First-principles data

According to GGA-PBE, the (11-20) surface of Hg2Zn2Se2TeS (space group R3m) (4.3 Å film) has a computed E_g^dir of 1.668 eV. At the revTPSS level, a sheet of GeSb₂Te₄ (space group R3m, rhombohedral) (1-layer) (remark: doubtful) shows a CBM depth below vacuum of 4.72 eV. According to GGA-PBEsol, the (010) surface of HfTaCrN3 (space group Imm2) (8.7 Å film) has a vacuum work function of 3.08 eV. According to r2SCAN+D3(BJ), a sheet of WSTe (space group R3m) (2 layers) (remark: doubtful) has a vacuum work function of 3.07 eV. At the HSEsol level, SrGeTeS₆ (space group P312, trigonal) shows a computed E_g^dir of 0.822 eV. According to GGA-PBE, neutral H in an interstitial position in Si₃CO₈ (space group C2, monoclinic) (supercell of 24 atoms) has a total spin magnetic moment of the cell of 1 μ_B and a largest atomic spin magnetic moment of 0.753 μ_B. At the GGA-PBE level, FePdAs₂Se₂ (space group P2₁, monoclinic) (remark: doubtful: the gap is so narrow that the bands may be inverted) shows an effective mass of electrons of 0.31 mₑ. As measured, MnFe2O4 (Fd-3m) has a volume of 10.96 Å³/atom (diffraction). At the GGA-PBEsol level, MnFe₂O₄ (space group Fd3̄m, cubic) shows a volume per atom of 9.6 Å3/atom.